C6H6CuN5 (Pmmn): calculated and measured properties

Volume. Calculations give 11.47 Å³/atom with r²SCAN+rVV10. Experiment gives 12.19 Å³/atom (100 K, diffraction).